| Formula | Symmetry | Case | observed | Functional | Result |
|---|---|---|---|---|---|
| rock-salt CaO | Fm-3m | +1.6% biaxial strain in the (111) plane | unstrained CaO (Fm-3m): volume 13.97 Å³/atom (293 K, diffraction) | SevenNet-l3i5 (machine-learned potential) | V/N 15 A^3/atom |
| NaMnSe2 | I-4m2 | - | - | hybrid DFT (HSE06) | magnetic moment 1.0 μ_B/atom |